tantalum tungsten molybdenum arsenide (TaWMo2As4) [P-6m2, No. 187] by GGA-PBE → mean atomic volume 21.0 Å^3/atom
lanthanum lutetium scandium oxide (LaLuSc2O6) [R3, No. 146] by MACE-MPA-0 (machine-learned potential) → elastic stiffness c44 41.41 GPa
rubidium zinc arsenide (RbZn4As3) [P4/mmm, No. 123], +1.5% isotropic strain within the (001) plane by GGA-PBE (remark: without LO-TO splitting) → maximum zone-center phonon frequency (no LO-TO splitting) 211 cm^-1
tantalum niobium vanadium nitride (TaNbVN3) [P3m1, No. 156], [1-100] axis strained uniaxially by -1% by PET-OMAD-S (machine-learned potential) → elastic strain energy 1.491 meV per atom, axial stress under uniaxial loading (tensile positive) -4.920 GPa
nickel palladium germanide (NiPdGe) [P-62m, No. 189] by GGA-PBE → calculated bandgap 0.00 eV
titanium chloride (TiCl4) [P2/c, No. 13], fixed ZrCl4 cell by PBE+D3(BJ) (remark: doubtful) → conduction-band effective mass 5.70 m_0
hafnium chromium oxide (HfCrO5) [Pm, No. 6] by GGA-PBE (remark: doubtful) → formation energy from the elements -2.22 eV/atom
titanium molybdenum nitride (TiMoN2) [P3m1, No. 156], -3% isotropic strain within the (10-10) plane by PET-MAD-S 1.6 (machine-learned potential) → elastic strain energy 33.31 meV per atom, mean biaxial stress (tension positive) -18.09 GPa
BeCdZnTe3 [P3m1] by GGA-PBE → conduction-band effective mass 0.10 m_0
ordered Ge0.75Si0.25 [R3m, No. 160], sheared by +1.2% between the [0001] and [11-20] axes by B3LYP → calculated bandgap 1.35 eV
niobium tungsten molybdenum sulfide (NbWMo2S8) [Imm2, No. 44] by PBE+D3(BJ) → formation energy from the elements -1.03 eV/atom
PSbO4 [Cmmm] by GGA-PBEsol (remark: without LO-TO splitting) → maximum zone-center phonon frequency (no LO-TO splitting) 758 cm^-1 [expt.: PSbO4 (monoclinic layered, P21/m): highest zone-centre phonon = 1053 cm⁻¹ (powder, 300 K, Raman scattering)]
SiC [P6_3mc, No. 186] by DFT-LDA (remark: doubtful: it includes the strain energy of another functional's geometry) → formation energy from the elements -0.25 eV/atom [expt.: SiC (F-43m): formation enthalpy = -73.1 kJ/mol (give or take 0.033, at 298 K)]
Sc5In2N7 [I4/mmm] by PET-OMat-S (machine-learned potential) → elastic stiffness c44 130.6 GPa, ν_VRH 0.223, longitudinal sound velocity vl (polycrystalline) 7.962 km/s, transverse sound velocity vt of the polycrystalline aggregate 4.757 km/s, Debye temperature derived from elastic moduli 684.9 K
AgCuAu2Sn2 [Cmcm], +2.4% biaxial strain in the (001) plane by r²SCAN → calculated bandgap 0.00 eV
Bi3SbTe6 [Pm, No. 6], [100] axis strained uniaxially by -2.4% by rev-vdW-DF2 → mean atomic volume 34.1 Å^3/atom